{"compound": "Li2Al2Se3Te", "space_group": "C2", "method": "PBEsol", "volume per atom [A^3/atom]": 24.4}
{"compound": "cubic Sr₂RuInO₆", "space_group": "Fm3̄m", "system": "on the lattice of Sr2RuAlO6", "method": "SevenNet-0 (machine-learned potential)", "minimum optical phonon frequency ω_min at the Γ point (imaginary modes negative) [cm^-1]": -216.7}
{"compound": "orthorhombic BiAsS₃", "space_group": "Pmn2₁", "method": "r2SCAN+D3(BJ)", "remark": "doubtful", "direction-averaged hole mass mh (harmonic mean) [m_0]": 0.895}
{"compound": "tetragonal Ta₂ZrC₃", "space_group": "P4/nmm", "method": "PET-OMat-S (machine-learned potential)", "formation energy from the elements [eV atom⁻¹]": -0.73}
{"compound": "rhombohedral Rb₂KAu₃Bi₂", "space_group": "R3̄m", "method": "r²SCAN", "direction-averaged hole mass mh (harmonic mean) [m_0]": 0.434, "Voigt–Reuss–Hill shear modulus [GPa]": 6.82, "isotropic Young's modulus in the Voigt–Reuss–Hill (VRH) scheme [GPa]": 18.21, "elastic constant C11 [GPa]": 28.21, "elastic constant C12 [GPa]": 10.46}
{"compound": "trigonal ordered Ga₀.₂₅Al₀.₇₅As", "space_group": "P3m1", "system": "on the lattice of InAl3As4", "method": "PBEsol", "remark": "without LO-TO splitting", "highest optical phonon frequency at Γ [cm^-1]": 352}
{"compound": "AlB2-type scandium diboride", "method": "LDA (VWN)", "calculated bandgap [eV]": 0.00, "observed": "band gap = 0 eV (a metal, no gap)"}
{"compound": "monoclinic wolframite-type copper(II) tungstate", "space_group": "P2/c", "system": "+1% biaxial strain in the (010) plane", "method": "PBEsol", "remark": "not the ground state", "volume per atom [A^3/atom]": 10.8, "observed": "unstrained CuWO4 (P-1): volume = 11.10 Å³/atom (diffraction)"}
{"compound": "SrZrAu2", "space_group": "P4/mmm", "method": "PBEsol", "formation energy from the elements [eV atom⁻¹]": -0.56}
{"compound": "WSi3C4", "space_group": "Amm2", "system": "-4.5% biaxial strain in the (001) plane, other dimensions held", "method": "MGGAC", "N(E) within ~0.2 eV of EF [states/eV per atom]": 0.198}
{"compound": "MnCrAlB2", "space_group": "C2/m", "method": "PET-OMat-S (machine-learned potential)", "volume per atom [A^3/atom]": 9.2}
{"compound": "rhombohedral RbBaSrO₆Br", "space_group": "R3m", "system": "on the lattice of RbBaSrO6I", "method": "r²SCAN", "minimum optical phonon frequency ω_min at the Γ point (imaginary modes negative) [cm^-1]": 65.84, "average high-frequency dielectric constant": 3.161, "mean long-wavelength refractive index": 1.778}